DFT results

[r2SCAN+rVV10] CaAuSb (calcium gold antimonide) in #216: average volume per atom = 25 Å3/atom [observed: CaAuSb (P63/mmc): volume 23.85 Å³/atom (diffraction)]
[r2SCAN] CaGe2Bi2 in #11: average volume per atom = 29 Å3/atom
[r2SCAN+rVV10] ZnGa2SiS6 in P-4: density = 3.39 g cm⁻³, formation energy with respect to competing phases = 11 meV per atom, cohesive energy (E_coh) = 3.94 eV atom⁻¹
[r2SCAN+U fit to orders] CuFeO2 (copper iron oxide) in #92, transition: Néel: mean-field Néel temperature T_N from energy mapping = 911 K, Weiss constant from a fit to ordered spin states = -997 K, magnon bandwidth from energy mapping = 96 meV, spin-wave velocity vsw from exchange constants fitted to different magnetic orders = 27.7 km s⁻¹